DFT results

Q: What does r2SCAN give for Mg2ZnF6 in P321, #150 (temperature: 300)?
A: The maximum directional lattice thermal conductivity at 300 K from the Boltzmann transport equation with r2SCAN is 5.37 W/m·K, the isotopically pure average lattice thermal conductivity at 300 K (r2SCAN, BTE) is 5.39 W/m·K, the four-phonon scattering fraction for heat-carrying modes at 300 K from the Boltzmann transport equation with r2SCAN is 4 % and the mean free path above which phonons carry half of the heat at 300 K (Boltzmann transport, r²SCAN) is 38.6 nm.

Q: What does r2SCAN+rVV10 give for CsZn3PI4 in P3m1, #156 (temperature: 300)?
A: The maximum directional lattice thermal conductivity at 300 K from the Boltzmann transport equation with r2SCAN is 0.25 W/m·K, the isotopically pure average lattice thermal conductivity at 300 K (r2SCAN, BTE) is 0.25 W/m·K, the four-phonon scattering fraction for heat-carrying modes at 300 K from the Boltzmann transport equation with r2SCAN is 24 % and the mean free path above which phonons carry half of the heat at 300 K (Boltzmann transport, r²SCAN) is 2.1 nm.

Q: What does r2SCAN give for YbHfO3 in Pnma, #62 (temperature: 300)?
A: The maximum directional lattice thermal conductivity at 300 K from the Boltzmann transport equation with r2SCAN is 5.59 W/m·K, the isotopically pure average lattice thermal conductivity at 300 K (r2SCAN, BTE) is 5.34 W/m·K, the four-phonon scattering fraction for heat-carrying modes at 300 K from the Boltzmann transport equation with r2SCAN is 11 % and the mean free path above which phonons carry half of the heat at 300 K (Boltzmann transport, r²SCAN) is 52.0 nm.

Q: What does r2SCAN give for tetragonal lanthanum orthovanadate (temperature: 300)?
A: The maximum directional lattice thermal conductivity at 300 K from the Boltzmann transport equation with r2SCAN is 10.05 W/m·K, the isotopically pure average lattice thermal conductivity at 300 K (r2SCAN, BTE) is 8.10 W/m·K, the four-phonon scattering fraction for heat-carrying modes at 300 K from the Boltzmann transport equation with r2SCAN is 7 %, the mean free path above which phonons carry half of the heat at 300 K (Boltzmann transport, r²SCAN) is 37.3 nm, the r2SCAN phonon thermal conductivity in the a direction at 300 K from Boltzmann transport theory is 7.12 W/m·K and the lattice thermal conductivity along the b axis at 300 K (BTE, r2SCAN) is 7.12 W/m·K.

Q: What does r2SCAN give for HP-rubidium triborate (temperature: 300)?
A: The maximum directional lattice thermal conductivity at 300 K from the Boltzmann transport equation with r2SCAN is 4.11 W/m·K, the isotopically pure average lattice thermal conductivity at 300 K (r2SCAN, BTE) is 3.05 W/m·K, the four-phonon scattering fraction for heat-carrying modes at 300 K from the Boltzmann transport equation with r2SCAN is 9 % and the mean free path above which phonons carry half of the heat at 300 K (Boltzmann transport, r²SCAN) is 4.1 nm.

Task: estimate the r2SCAN+rVV10 result for ordered Cs0.5Rb0.5PdTe2 in C2221, #20 (temperature: 300).
Answer: maximum directional lattice thermal conductivity at 300 K from the Boltzmann transport equation with r2SCAN 0.32 W/m·K, isotopically pure average lattice thermal conductivity at 300 K (r2SCAN, BTE) 0.28 W/m·K, four-phonon scattering fraction for heat-carrying modes at 300 K from the Boltzmann transport equation with r2SCAN 14 %, mean free path above which phonons carry half of the heat at 300 K (Boltzmann transport, r²SCAN) 9.5 nm, r2SCAN phonon thermal conductivity in the a direction at 300 K from Boltzmann transport theory 0.20 W/m·K and lattice thermal conductivity along the b axis at 300 K (BTE, r2SCAN) 0.32 W/m·K

Task: estimate the r2SCAN result for CsAgHg3O4 in P-42m, #111 (temperature: 300).
Answer: maximum directional lattice thermal conductivity at 300 K from the Boltzmann transport equation with r2SCAN 0.48 W/m·K, lattice thermal conductivity along the least conductive direction at 300 K (BTE, r2SCAN) 0.40 W/m·K, κL,max/κL,min at 300 K (r2SCAN, BTE) 1.20, isotopically pure average lattice thermal conductivity at 300 K (r2SCAN, BTE) 0.45 W/m·K, mean relative phonon linewidth at 300 K (r2SCAN) 6.9 % and proportion of the phonon thermal conductivity due to interband tunnelling at 300 K in r2SCAN 45 %

Task: estimate the r2SCAN+rVV10 result for NaLaSe2 in R-3m, #166 (temperature: 300).
Answer: maximum directional lattice thermal conductivity at 300 K from the Boltzmann transport equation with r2SCAN 4.31 W/m·K, isotopically pure average lattice thermal conductivity at 300 K (r2SCAN, BTE) 3.46 W/m·K, four-phonon scattering fraction for heat-carrying modes at 300 K from the Boltzmann transport equation with r2SCAN 13 % and mean free path above which phonons carry half of the heat at 300 K (Boltzmann transport, r²SCAN) 19.4 nm

Task: estimate the r2SCAN result for Mg2TiO4 in Imma (temperature: 300).
Answer: maximum directional lattice thermal conductivity at 300 K from the Boltzmann transport equation with r2SCAN 18.05 W/m·K, isotopically pure average lattice thermal conductivity at 300 K (r2SCAN, BTE) 16.51 W/m·K, four-phonon scattering fraction for heat-carrying modes at 300 K from the Boltzmann transport equation with r2SCAN 4 % and mean free path above which phonons carry half of the heat at 300 K (Boltzmann transport, r²SCAN) 66.6 nm

Q: What does r2SCAN give for c-boron monophosphide (temperature: 300)?
A: The maximum directional lattice thermal conductivity at 300 K from the Boltzmann transport equation with r2SCAN is 470.78 W/m·K, the isotopically pure average lattice thermal conductivity at 300 K (r2SCAN, BTE) is 524.33 W/m·K, the four-phonon scattering fraction for heat-carrying modes at 300 K from the Boltzmann transport equation with r2SCAN is 2 %, the mean free path above which phonons carry half of the heat at 300 K (Boltzmann transport, r²SCAN) is 632.9 nm, the r2SCAN phonon thermal conductivity in the a direction at 300 K from Boltzmann transport theory is 470.78 W/m·K and the lattice thermal conductivity along the b axis at 300 K (BTE, r2SCAN) is 470.78 W/m·K.
When BP (F-43m) is measured, the thermal conductivity is 350 W/(m K) (300 K).

Task: estimate the r2SCAN result for RaIF in P4/nmm (temperature: 300).
Answer: maximum directional lattice thermal conductivity at 300 K from the Boltzmann transport equation with r2SCAN 1.75 W/m·K, lattice thermal conductivity along the least conductive direction at 300 K (BTE, r2SCAN) 0.88 W/m·K, κL,max/κL,min at 300 K (r2SCAN, BTE) 2.00, isotopically pure average lattice thermal conductivity at 300 K (r2SCAN, BTE) 1.46 W/m·K, ⟨Γ/ω⟩ (phonon BTE, r2SCAN, 300 K) 3.3 % and Wigner coherence term as a fraction of the total lattice thermal conductivity at 300 K (r2SCAN, Boltzmann transport) 6 %

Task: estimate the r2SCAN result for KGaSnO4 in P21/m, #11 (temperature: 300).
Answer: maximum directional lattice thermal conductivity at 300 K from the Boltzmann transport equation with r2SCAN 6.70 W/m·K, isotopically pure average lattice thermal conductivity at 300 K (r2SCAN, BTE) 5.29 W/m·K, four-phonon scattering fraction for heat-carrying modes at 300 K from the Boltzmann transport equation with r2SCAN 8 % and mean free path above which phonons carry half of the heat at 300 K (Boltzmann transport, r²SCAN) 20.1 nm

Task: estimate the r2SCAN result for olivine lithium magnesium orthophosphate (temperature: 300).
Answer: maximum directional lattice thermal conductivity at 300 K from the Boltzmann transport equation with r2SCAN 6.23 W/m·K, isotopically pure average lattice thermal conductivity at 300 K (r2SCAN, BTE) 5.35 W/m·K, four-phonon scattering fraction for heat-carrying modes at 300 K from the Boltzmann transport equation with r2SCAN 10 % and mean free path above which phonons carry half of the heat at 300 K (Boltzmann transport, r²SCAN) 19.6 nm

Q: What does r2SCAN give for RaAl2S4 in I422, #97 (temperature: 300)?
A: The maximum directional lattice thermal conductivity at 300 K from the Boltzmann transport equation with r2SCAN is 9.85 W/m·K, the isotopically pure average lattice thermal conductivity at 300 K (r2SCAN, BTE) is 4.61 W/m·K, the four-phonon scattering fraction for heat-carrying modes at 300 K from the Boltzmann transport equation with r2SCAN is 9 % and the mean free path above which phonons carry half of the heat at 300 K (Boltzmann transport, r²SCAN) is 13.7 nm.

Task: estimate the r2SCAN result for CaMg3(CO3)4 in R32.
Answer: maximum directional lattice thermal conductivity at 300 K from the Boltzmann transport equation with r2SCAN 3.91 W/m·K, mean free path above which phonons carry half of the heat at 300 K (Boltzmann transport, r²SCAN) 6.1 nm, isotopically pure average lattice thermal conductivity at 300 K (r2SCAN, BTE) 3.48 W/m·K and four-phonon scattering fraction for heat-carrying modes at 300 K from the Boltzmann transport equation with r2SCAN 36 %

Task: estimate the r2SCAN+rVV10 result for Ba3MoO3N2 in I4cm, #108 (temperature: 300).
Answer: maximum directional lattice thermal conductivity at 300 K from the Boltzmann transport equation with r2SCAN 1.54 W/m·K, lattice thermal conductivity along the least conductive direction at 300 K (BTE, r2SCAN) 1.42 W/m·K, κL,max/κL,min at 300 K (r2SCAN, BTE) 1.08, isotopically pure average lattice thermal conductivity at 300 K (r2SCAN, BTE) 1.47 W/m·K, mean relative phonon linewidth at 300 K (dispersion-corrected r2SCAN) 4.6 % and off-diagonal share of the phonon thermal conductivity at 300 K (r2SCAN including dispersion interactions) 27 %

Q: What does r2SCAN+rVV10 give for actinium(III) bromide in P63/m, #176 (temperature: 300)?
A: The maximum directional lattice thermal conductivity at 300 K from the Boltzmann transport equation with r2SCAN is 2.33 W/m·K, the lattice thermal conductivity along the least conductive direction at 300 K (BTE, r2SCAN) is 1.30 W/m·K, the κL,max/κL,min at 300 K (r2SCAN, BTE) is 1.79, the isotopically pure average lattice thermal conductivity at 300 K (r2SCAN, BTE) is 1.65 W/m·K, the ⟨Γ/ω⟩ (phonon BTE, r2SCAN, 300 K) is 1.9 % and the Wigner coherence term as a fraction of the total lattice thermal conductivity at 300 K (r2SCAN, Boltzmann transport) is 7 %.

Q: What does r2SCAN give for ordered Ge0.5Si2.5P2 in C2/m, #12 (temperature: 300)?
A: The maximum directional lattice thermal conductivity at 300 K from the Boltzmann transport equation with r2SCAN is 62.99 W/m·K, the smallest principal value of the lattice thermal conductivity tensor at 300 K calculated with the r²SCAN functional is 6.35 W/m·K, the ratio of the largest to the smallest principal lattice thermal conductivity at 300 K calculated with r2SCAN is 9.9, the isotopically pure average lattice thermal conductivity at 300 K (r2SCAN, BTE) is 35.35 W/m·K, the mean relative phonon linewidth at 300 K (r2SCAN) is 0.4 % and the Wigner coherence term as a fraction of the total lattice thermal conductivity at 300 K (r2SCAN, Boltzmann transport) is 0.0 %.

Q: What does r2SCAN give for Nd3TaO7 in Cmc21, #36 (temperature: 300)?
A: The maximum directional lattice thermal conductivity at 300 K from the Boltzmann transport equation with r2SCAN is 3.17 W/m·K, the isotopically pure average lattice thermal conductivity at 300 K (r2SCAN, BTE) is 2.39 W/m·K, the four-phonon scattering fraction for heat-carrying modes at 300 K from the Boltzmann transport equation with r2SCAN is 16 % and the mean free path above which phonons carry half of the heat at 300 K (Boltzmann transport, r²SCAN) is 13.0 nm.

Q: What does r2SCAN give for Dy2OS2 in P21/c, #14 (temperature: 300, grain: 5)?
A: The maximum directional lattice thermal conductivity at 300 K from the Boltzmann transport equation with r2SCAN is 4.31 W/m·K, the isotopically pure average lattice thermal conductivity at 300 K (r2SCAN, BTE) is 3.76 W/m·K, the four-phonon scattering fraction for heat-carrying modes at 300 K from the Boltzmann transport equation with r2SCAN is 4 % and the mean free path above which phonons carry half of the heat at 300 K (Boltzmann transport, r²SCAN) is 45.0 nm.

Q: What does r2SCAN give for Y4N2S3 in C2/m?
A: The maximum directional lattice thermal conductivity at 300 K from the Boltzmann transport equation with r2SCAN is 13.83 W/m·K, the mean free path above which phonons carry half of the heat at 300 K (Boltzmann transport, r²SCAN) is 58.6 nm, the isotopically pure average lattice thermal conductivity at 300 K (r2SCAN, BTE) is 9.30 W/m·K and the four-phonon scattering fraction for heat-carrying modes at 300 K from the Boltzmann transport equation with r2SCAN is 6 %.

Task: estimate the r2SCAN result for Rh2O3(II)-type aluminium oxide (temperature: 300).
Answer: maximum directional lattice thermal conductivity at 300 K from the Boltzmann transport equation with r2SCAN 23.41 W/m·K, mean relative phonon linewidth at 300 K (r2SCAN) 0.9 %, four-phonon scattering fraction for heat-carrying modes at 300 K from the Boltzmann transport equation with r2SCAN 3 % and mean free path above which phonons carry half of the heat at 300 K (Boltzmann transport, r²SCAN) 30.4 nm

Task: estimate the r2SCAN result for LaThN2Cl in P3m1, #156 (temperature: 300).
Answer: maximum directional lattice thermal conductivity at 300 K from the Boltzmann transport equation with r2SCAN 9.96 W/m·K, lattice thermal conductivity along the least conductive direction at 300 K (BTE, r2SCAN) 1.78 W/m·K, κL,max/κL,min at 300 K (r2SCAN, BTE) 5.61, isotopically pure average lattice thermal conductivity at 300 K (r2SCAN, BTE) 7.26 W/m·K, ⟨Γ/ω⟩ (phonon BTE, r2SCAN, 300 K) 1.4 % and Wigner coherence term as a fraction of the total lattice thermal conductivity at 300 K (r2SCAN, Boltzmann transport) 1 %

Task: estimate the r2SCAN result for Fr2PoO3 in P21/c, #14 (temperature: 300).
Answer: maximum directional lattice thermal conductivity at 300 K from the Boltzmann transport equation with r2SCAN 0.64 W/m·K, isotopically pure average lattice thermal conductivity at 300 K (r2SCAN, BTE) 0.57 W/m·K, four-phonon scattering fraction for heat-carrying modes at 300 K from the Boltzmann transport equation with r2SCAN 16 %, mean free path above which phonons carry half of the heat at 300 K (Boltzmann transport, r²SCAN) 8.3 nm, r2SCAN phonon thermal conductivity in the a direction at 300 K from Boltzmann transport theory 0.46 W/m·K and lattice thermal conductivity along the b axis at 300 K (BTE, r2SCAN) 0.64 W/m·K

Q: What does r2SCAN give for KPtSbO4 in Pnma (temperature: 300)?
A: The maximum directional lattice thermal conductivity at 300 K from the Boltzmann transport equation with r2SCAN is 14.74 W/m·K, the isotopically pure average lattice thermal conductivity at 300 K (r2SCAN, BTE) is 7.19 W/m·K, the four-phonon scattering fraction for heat-carrying modes at 300 K from the Boltzmann transport equation with r2SCAN is 9 %, the mean free path above which phonons carry half of the heat at 300 K (Boltzmann transport, r²SCAN) is 18.2 nm, the r2SCAN phonon thermal conductivity in the a direction at 300 K from Boltzmann transport theory is 0.85 W/m·K and the lattice thermal conductivity along the b axis at 300 K (BTE, r2SCAN) is 14.74 W/m·K.

Task: estimate the r2SCAN result for IrSbS in P21/c, #14 (temperature: 300).
Answer: maximum directional lattice thermal conductivity at 300 K from the Boltzmann transport equation with r2SCAN 27.24 W/m·K, isotopically pure average lattice thermal conductivity at 300 K (r2SCAN, BTE) 25.18 W/m·K, four-phonon scattering fraction for heat-carrying modes at 300 K from the Boltzmann transport equation with r2SCAN 3 % and mean free path above which phonons carry half of the heat at 300 K (Boltzmann transport, r²SCAN) 127.9 nm

Task: estimate the r2SCAN result for SrIr2As2 in P3221, #154 (temperature: 300, grain: 50).
Answer: maximum directional lattice thermal conductivity at 300 K from the Boltzmann transport equation with r2SCAN 4.00 W/m·K, isotopically pure average lattice thermal conductivity at 300 K (r2SCAN, BTE) 2.79 W/m·K, four-phonon scattering fraction for heat-carrying modes at 300 K from the Boltzmann transport equation with r2SCAN 4 %, mean free path above which phonons carry half of the heat at 300 K (Boltzmann transport, r²SCAN) 50.6 nm, r2SCAN phonon thermal conductivity in the a direction at 300 K from Boltzmann transport theory 2.18 W/m·K and lattice thermal conductivity along the b axis at 300 K (BTE, r2SCAN) 2.18 W/m·K

Q: What does r2SCAN+rVV10 give for Ba2GeSe4 in P21/m, #11 (temperature: 300)?
A: The maximum directional lattice thermal conductivity at 300 K from the Boltzmann transport equation with r2SCAN is 0.74 W/m·K, the isotopically pure average lattice thermal conductivity at 300 K (r2SCAN, BTE) is 0.67 W/m·K, the four-phonon scattering fraction for heat-carrying modes at 300 K from the Boltzmann transport equation with r2SCAN is 18 % and the mean free path above which phonons carry half of the heat at 300 K (Boltzmann transport, r²SCAN) is 11.7 nm.

Task: estimate the r2SCAN result for Na2Zn2O3 in C2/m, #12 (temperature: 300).
Answer: maximum directional lattice thermal conductivity at 300 K from the Boltzmann transport equation with r2SCAN 6.13 W/m·K, smallest principal value of the lattice thermal conductivity tensor at 300 K calculated with the r²SCAN functional 3.26 W/m·K, ratio of the largest to the smallest principal lattice thermal conductivity at 300 K calculated with r2SCAN 1.9, isotopically pure average lattice thermal conductivity at 300 K (r2SCAN, BTE) 4.98 W/m·K, mean relative phonon linewidth at 300 K (r2SCAN) 3.4 % and four-phonon scattering fraction for heat-carrying modes at 300 K from the Boltzmann transport equation with r2SCAN 9 %

Q: What does r2SCAN give for SrHf(BO3)2 in R-3, #148 (temperature: 300)?
A: The maximum directional lattice thermal conductivity at 300 K from the Boltzmann transport equation with r2SCAN is 5.80 W/m·K, the lattice thermal conductivity along the least conductive direction at 300 K (BTE, r2SCAN) is 3.83 W/m·K, the κL,max/κL,min at 300 K (r2SCAN, BTE) is 1.52, the isotopically pure average lattice thermal conductivity at 300 K (r2SCAN, BTE) is 5.21 W/m·K, the mean relative phonon linewidth at 300 K (r2SCAN) is 2.0 % and the mean free path above which phonons carry half of the heat at 300 K (Boltzmann transport, r²SCAN) is 24.1 nm.

Task: estimate the r2SCAN result for NbFeAs in F-43m (temperature: 300).
Answer: maximum directional lattice thermal conductivity at 300 K from the Boltzmann transport equation with r2SCAN 41.97 W/m·K, lattice thermal conductivity along the least conductive direction at 300 K (BTE, r2SCAN) 41.97 W/m·K, κL,max/κL,min at 300 K (r2SCAN, BTE) 1.00, isotopically pure average lattice thermal conductivity at 300 K (r2SCAN, BTE) 42.16 W/m·K, ⟨Γ/ω⟩ (phonon BTE, r2SCAN, 300 K) 0.4 % and Wigner coherence term as a fraction of the total lattice thermal conductivity at 300 K (r2SCAN, Boltzmann transport) 0.0 %

Q: What does r2SCAN give for Cs3CuGe4 in Pmmn, #59 (temperature: 300)?
A: The maximum directional lattice thermal conductivity at 300 K from the Boltzmann transport equation with r2SCAN is 0.87 W/m·K, the lattice thermal conductivity along the least conductive direction at 300 K (BTE, r2SCAN) is 0.31 W/m·K, the κL,max/κL,min at 300 K (r2SCAN, BTE) is 2.80, the isotopically pure average lattice thermal conductivity at 300 K (r2SCAN, BTE) is 0.53 W/m·K, the mean relative phonon linewidth at 300 K (r2SCAN) is 5.2 % and the proportion of the phonon thermal conductivity due to interband tunnelling at 300 K in r2SCAN is 16 %.